Computed values

- TiSn2SiO8 [No. 156]: AM05 conduction-band effective mass 0.73 m0
- carbon dioxide [No. 180], under 9 GPa: AM05 atomic volume 7.8 Å³ per atom [observed: CO2 (Pa-3) at ambient pressure: volume = 14.82 Å³/atom (150 K, diffraction)]
- In6P5As [No. 21], ε_biax = +1.2% in the (001) plane: PBEsol (remark: doubtful: the gap is so narrow that the bands may be inverted) conduction-band effective mass 0.03 m0
- titanium molybdenum nitride (TiMoN2) [No. 174], ε_biax = +1.6% in the (0001) plane: PET-OMat-S (machine-learned potential) atomic volume 10.9 Å³ per atom
- La-123 [No. 47]: r2SCAN N(E) within ~0.4 eV of EF 0.340 states/eV per atom
- lanthanum rhodium germanide (LaRhGe3) [No. 107], ε_biax = +2% in the (001) plane: BLYP calculated bandgap energy 0.00 eV [observed: unstrained LaRhGe3 (I4mm): band gap = 0 eV (a metal, no gap)]
- Sn2C3Si3 [No. 8], +2.25% strain along the [001] axis, no transverse cell relaxation: r2SCAN N(E) within ~0.2 eV of EF 0.126 states/eV per atom, strain energy Es 6.365 meV per atom, longitudinal stress in uniaxial tension (+) or compression (−) 5.908 GPa
- Mo3ReSe8 [Pmm2]: r2SCAN+rVV10 crystallographic density Dx 7.446 g/cc, mean nearest-neighbor separation 2.514 angstrom, a 3.287 angstrom, b-axis lattice constant 13.09 angstrom, lattice constant c 5.734 angstrom, average distance from the Se site to its 3 nearest neighbors 2.527 angstrom
- hafnium zirconium titanium nitride (Hf2ZrTiN4) [No. 65]: PW91 (remark: doubtful: it includes the strain energy of another functional's geometry) formation energy -1.76 eV atom⁻¹
- iridium ruthenium silicide (IrRuSi2) [No. 31]: MACE-MPA-0 (machine-learned potential) wavenumber of the lowest-lying optical phonon at the Brillouin zone centre (negative if imaginary) 86.44 cm^-1
- indium gallium arsenide (In2GaAs3) [No. 156]: r2SCAN0 calculated minimum direct band gap 1.167 eV
- tungsten aluminum carbide (W3AlC2) [No. 194], ε_biax = +2.25% in the (0001) plane: LDA atomic volume 12.4 Å³ per atom